DFT results

CdSnBr6 (space group R-3, rhombohedral) by hybrid DFT (HSE06) -> volume per atom 31 Å³ per atom
ZrV4W (space group F-43m, cubic), P = 6 GPa by DFT-PBEsol -> volume per atom 14 Å³ per atom
AgHg2GaSe2S2 (space group Fmm2) by BLYP -> volume per atom 28 Å³ per atom
HgInNO (space group Pmc21, orthorhombic) by MACE-MPA-0 (machine-learned potential) -> volume per atom 17 Å³ per atom
Pt2Au (space group Fd-3m) by DFT (r2SCAN) -> volume per atom 17 Å³ per atom
1T-PtS2, (10-10) plane strained biaxially by -1.5% by GFN1-xTB (tight binding) -> volume per atom 17 Å³ per atom [observed: unstrained PtS2 (P-3m1): volume = 18.26 Å³/atom (diffraction)]
CaCdVO4 (space group Cm) by DFT (r2SCAN) -> volume per atom 14 Å³ per atom
Ag2BiGaTe4 (space group I-4, tetragonal) by hybrid DFT (HSE06) -> volume per atom 35 Å³ per atom
In3Al2N4Sb (space group R3m, rhombohedral) by optB88-vdW -> volume per atom 17 Å³ per atom
SrAsH (space group P21/m) by GAM -> volume per atom 24 Å³ per atom
Ge2SiC (space group Pmm2, orthorhombic), (001) plane strained biaxially by +3% by DFT-PBEsol (remark: doubtful: the k-mesh, or the interpolation on it, may be too coarse) -> volume per atom 16 Å³ per atom
Au2SnSb (space group R-3m, rhombohedral) by DFT-PBEsol -> volume per atom 23 Å³ per atom
Ca2P (space group I41/amd, tetragonal) by MACE-MPA-0 (machine-learned potential) -> volume per atom 34 Å³ per atom
Mo2RuAl3 (space group P63/mmc, hexagonal) by DFT-PBEsol -> volume per atom 14 Å³ per atom
Sc3Zr2TiCo6 (space group Cmmm, orthorhombic), (001) plane strained biaxially by -1.2% by PET-OMat-S (machine-learned potential) -> volume per atom 15 Å³ per atom
ordered Cd0.2Zn0.8O (space group R3m, rhombohedral) by DFT (r2SCAN) -> volume per atom 13 Å³ per atom
InGaPSb (space group R3m, rhombohedral) by HISS -> volume per atom 27 Å³ per atom
BaPdTe2 (space group I-4m2, tetragonal) by SevenNet-l3i5 (machine-learned potential) -> volume per atom 32 Å³ per atom
ordered BCl1.5I1.5 (space group P-6, hexagonal), P = 1.5 GPa by HSE06+D3 -> volume per atom 31 Å³ per atom
BaMg3La2 (space group P4/mmm, tetragonal) by DFT (r2SCAN) -> volume per atom 35 Å³ per atom
M'-YTaO4 (space group P2/c) by DFT (r2SCAN) -> volume per atom 12 Å³ per atom [observed: volume = 12.21 Å³/atom (diffraction)]
Cs4Mg2SnSi (space group Amm2) by PET-OMat-S (machine-learned potential) -> volume per atom 46 Å³ per atom
NbMoCN (space group R3m, rhombohedral) by hybrid DFT (HSE06) -> volume per atom 11 Å³ per atom
InAl3P3As (space group P3m1, trigonal) by rVV10 -> volume per atom 23 Å³ per atom